* Pb2(BO3)Br (space group P321): HSE06 calculated smallest direct gap 4.38 eV; vs expt.: band gap = 3.33 eV (UV absorption edge)
* ordered Cd0.5Zn0.5Cl2 (space group C2/m, #12): r2SCAN+rVV10 calculated smallest direct gap 3.96 eV
* LiBePO4 (space group P21/c, #14): r2SCAN calculated smallest direct gap 7.11 eV
* Cd2P3I (space group C2/c, #15): HSE06 calculated smallest direct gap 2.32 eV; vs expt.: Cd2P3I (Cc): band gap = 1.83 eV